First-principles data

[PBE] Al2NP [P3m1]: lowest optical-branch frequency at the BZ center (negative for an imaginary mode) = 148.5 1/cm
[r2SCAN] Al4PN3 [Cm]: crystal density = 2.990 g/cm³, average nearest-neighbour interatomic distance = 1.956 Å, cell length a = 12.06 Å, unit-cell edge length b = 3.289 Å, c = 5.700 Å, conventional unit cell angle β = 117.3 °
[r2SCAN] chalcopyrite MgSiN2, -3.6% (001) biaxial strain: mean atomic volume = 10.3 Å^3/atom
[PBEsol] TiAl [P4/nmm], -1% strain applied along the [100] axis: lowest optical-branch frequency at the BZ center (negative for an imaginary mode) = 99.75 1/cm
[GW (G₀W₀@PBE)] InAl2N3 [P3m1]: calculated min. direct gap = 2.098 eV
[MACE-MPA-0 (machine-learned potential)] CoNi3Si8 [Cmmm], -3% strain applied along the [001] axis: E(ε) − E(0) = 6.286 meV per atom, σ_uniaxial (tensile > 0) = -4.877 GPa
[PBEsol] cubic double perovskite Ba2YNbO6, -1% (111) biaxial strain: cell length a = 8.376 Å, crystal density = 6.246 g/cm³, average nearest-neighbour interatomic distance = 2.197 Å, shortest Ba–neighbor distance in the first coordination shell = 2.944 Å, largest Ba–ligand distance in the first coordination shell = 3.010 Å, out-of-plane strain normal to (111) = 0.919 %; vs measured: unstrained Ba2YNbO6 (Fm-3m): a = 8.432 Å (diffraction); unstrained Ba2YNbO6 (Fm-3m): density 6.11 g/cm³
[PBEsol] Mo4CoPtNi2 [P4/mmm]: magnetization M = 0.13 μB per atom
[PBEsol] CuMnO2 [P-1]: maximum local spin moment = 3.104 μ_B; vs measured: ordered moment 3.03 μB (triclinic low-temperature crednerite (C-1 setting), for Mn, 4 K, neutron powder diffraction)
[PBE] Sr2TiPbO6 [P4/mmm]: calculated min. direct gap = 0.595 eV
[r2SCAN] CrNbS4 [Cmmm], ISPIN = 1: D(E) averaged from about 0.4 eV below to about 0.4 eV above EF = 0.772 states/eV per atom
[r2SCAN] BaSrTi2O6 [P4/mmm], -0.5% (110) biaxial strain: me* = 0.62 m₀
[PBE] cubic perovskite CsSnI3: mean atomic volume = 50.1 Å^3/atom; vs measured: CsSnI3 (Pnma): volume 43.59 Å³/atom (300 K, diffraction)
[PBE] wurtzite CuCl, [11-20] axis strained by -3%, remaining dimensions unchanged: calculated band-gap energy = 0.62 eV; vs measured: unstrained CuCl (γ, cubic): band gap 3.4 eV (direct, at low temperature)
[PET-OMat-S (machine-learned potential)] BaNiF4 [Cmc21], +0.75% strain applied along the [100] axis: mean atomic volume = 15.3 Å^3/atom; vs measured: unstrained BaNiF4 (Cmc21): volume 14.59 Å³/atom (296 K, diffraction)
[r2SCAN] PtNi3Si4 [Pm], [100]–[010] shear strain: +3.38%: D(E) averaged from about 0.2 eV below to about 0.2 eV above EF = 0.286 states/eV per atom
[PBE] ordered KI0.75Cl0.25 [Pm-3m]: lowest optical-branch frequency at the BZ center (negative for an imaginary mode) = -32.28 1/cm
[PBEsol] SnSe, sheet, lattice parameters set to GeSe values: valence band maximum below the vacuum level = 4.10 eV
[SevenNet-0 (machine-learned potential)] Ba3V2O7 [I4/mmm] (remark: without LO-TO splitting): highest phonon wavenumber at q = 0 (without LO–TO splitting) = 574 1/cm
[PBE] MgHg3Zn2S6 [P3m1]: me* = 0.07 m₀
[WC] ordered CoGe0.5Si0.5 [P4/mmm]: D(E) averaged from about 0.2 eV below to about 0.2 eV above EF = 0.572 states/eV per atom, avg. Fermi velocity vF = 3.705 10⁵ m/s, spin polarization around the Fermi energy = -5.07 %, maximum local spin moment = 0.411 μ_B
[PET-OMAD-S (machine-learned potential)] Ag3Cu3Sn2 [Pm], -0.75% strain applied along the [010] axis: E(ε) − E(0) = 0.244 meV per atom, σ_uniaxial (tensile > 0) = -0.629 GPa
[LDA] InAlZnO4 [R3m] (remark: doubtful): hole effective mass mh* harmonically averaged over directions = 2.977 m₀
[GFN1-xTB (tight binding)] WS3 [Pm-3m], -1.2% (111) biaxial strain: mean atomic volume = 25.2 Å^3/atom
[PBEsol] Hf2ZrGeSi2N8 [C2]: cell length a = 9.359 Å, unit-cell edge length b = 7.408 Å, c = 6.593 Å, crystal density = 6.872 g/cm³, average nearest-neighbour interatomic distance = 1.809 Å, conventional unit cell angle β = 133.2 °
[PBE] Ca2V2O5 [Pbam], +1.2% strain applied along the [100] axis (remark: not the ground state): cell length a = 5.361 Å, unit-cell edge length b = 10.39 Å, c = 3.873 Å, crystal density = 4.032 g/cm³, average nearest-neighbour interatomic distance = 2.031 Å, shortest O–neighbor distance in the first coordination shell = 1.930 Å
[PBEsol] rock-salt HfN: mean atomic volume = 11.4 Å^3/atom; vs measured: volume 11.53 Å³/atom (diffraction)
[SevenNet-l3i5 (machine-learned potential)] HfSiO4 [F-43m], -0.8% biaxial strain in the (001) plane: E(ε) − E(0) = 0.708 meV per atom, avg. in-plane stress (+ = tension) = -0.604 GPa
[PBEsol] InAlO3 [R3m]: formation energy = -2.14 eV/atom
[PBE] NiAuCu2Sn4 [P3m1]: elastic stiffness constant C33 = 151.5 GPa, elastic stiffness constant C44 = 55.20 GPa, Poisson's ratio (Voigt–Reuss–Hill average) = 0.328, aggregate compressional wave velocity VP = 3.875 km/s, isotropic aggregate VS = 1.959 km/s, elastic-constant Debye temperature TD = 241.8 K
[PET-OMat-S (machine-learned potential)] WCrB8 [C2/m], +2.4% biaxial strain in the (010) plane: mean atomic volume = 8.4 Å^3/atom
[PBE+U] RbCo2F7 [Cmmm]: formation energy = -2.35 eV/atom